Simulation summary

compound & symmetry & system & functional & remark & result & measured \\
\hline
Sn2HfF8 & C2/m & - & SCAN+rVV10 & doubtful: it relaxed to a cell whose proportions differ from the given one's by over 8% & hole mass (harmonic mean over directions) 1.708 m_e & - \\
TiWNi2Si4 & P2/m & - & r²SCAN & - & volume 13.2 Å³/atom & - \\
Mg5Zn2Se3Te4 & R3m & - & GGA-PBEsol & - & volume 28.7 Å³/atom & - \\
Ti3Ag3Ir2 & R-3m & - & SevenNet-l3i5 (machine-learned potential) & - & elastic constant C44 33.86 GPa; Poisson's ratio (Hill average) 0.403; longitudinal speed of sound in a polycrystal 4.545 km/s; transverse speed of sound in a polycrystal 1.831 km/s; elastic Debye temperature 244.0 K & - \\
Ba2WO5 & Pnma & - & LDA & - & computed band gap 2.80 eV & band gap = 3.9 eV (powder, UV-vis diffuse reflectance) \\
YZn4Ga & Cmmm & - & GGA-PBEsol & - & bulk modulus 88 GPa & - \\
BaCuZn3 & Pm-3m & on the lattice of BaPtZn3 & MACE-MPA-0 (machine-learned potential) & - & bulk modulus 31 GPa & - \\
LiNbRhAl & F-43m & - & r²SCAN & - & Poisson's ratio (Hill average) 0.263; longitudinal speed of sound in a polycrystal 6.515 km/s; transverse speed of sound in a polycrystal 3.694 km/s; elastic Debye temperature 503.2 K & - \\
PbHgTe2 & C2/m & - & SevenNet-0 (machine-learned potential) & - & shear modulus (Hill average) 10.52 GPa; Young's modulus (Hill average) 27.34 GPa; Poisson's ratio (Hill average) 0.299; longitudinal speed of sound in a polycrystal 2.146 km/s; transverse speed of sound in a polycrystal 1.149 km/s; elastic Debye temperature 117.3 K & - \\
BaBi4O6Br2 & I4/mmm & - & GGA-PBEsol & - & density of states within about 0.4 eV of the Fermi level 0.177 states/eV per atom & - \\
Cr8Pt & I4/mmm & - & r2SCAN+rVV10 & - & density of states within about 0.2 eV of the Fermi level 0.988 states/eV per atom & - \\
VS2 & P63/mmc & on the lattice of NbS2 & HSE06+D3(BJ) & - & magnetic moment 0.34 μB/atom & - \\